DFT results

Experiment gives ZnO (P63mc) a band gap of 3.4 eV (298 K).
Task: estimate the PBE+D2 result for ZnO.
Answer: calculated energy band gap 0.84 eV

Q: What does optB88-vdW give for NiHfSi₂ (Pmma)?
A: The calculated energy band gap is 0.00 eV.

Task: estimate the LDA result for Au₂Li (P3̄m1).
Answer: calculated energy band gap 0.00 eV

Task: estimate the r2SCAN result for MgScPtSi (P63mc) (-4.5% uniaxial strain along [1-100]).
Answer: calculated energy band gap 0.00 eV

Task: estimate the PBE+D3 result for AgAl5Se8 (F-43m) (-4.5% biaxial strain in the (001) plane).
Answer: calculated energy band gap 1.05 eV

As measured, Mg0.5Zn0.5O (alloy) has a band gap of 4.5 eV (film).
Q: What does PBEsol give for ZnMgO₂ (P3m1)?
A: The calculated energy band gap is 1.69 eV.

Q: What does HSE06 give for a 2D slab of MnCl₂ (remark: not the ground state)?
A: The calculated energy band gap is 4.50 eV.

Experiment gives unstrained GaP (zincblende, F-43m) a band gap of 2.3 eV (300 K).
Task: estimate the GW (G₀W₀@PBE) result for GaP ((001) plane strained biaxially by -3%).
Answer: calculated energy band gap 1.90 eV

Measurements on TaLiO3 (R3c) at ambient pressure find an optical gap of 4.64 eV (single crystal, optical absorption).
Task: estimate the HSE06@PBE result for paraelectric TaLiO₃ (external pressure of 8 GPa).
Answer: calculated energy band gap 5.26 eV

Q: What does GW (G₀W₀@PBE) give for Cu2ScAlO4 (P-3m1)?
A: The calculated energy band gap is 3.15 eV.

Q: What does HSE03 give for scheelite-type SmAsO₄ (uniaxial strain ε = -3.6% along [100])?
A: The calculated energy band gap is 3.84 eV.

Task: estimate the PBE result for W₃GeSi₅ (Imm2) (shear strain of +2.25% between the [100] and [001] directions).
Answer: calculated energy band gap 0.00 eV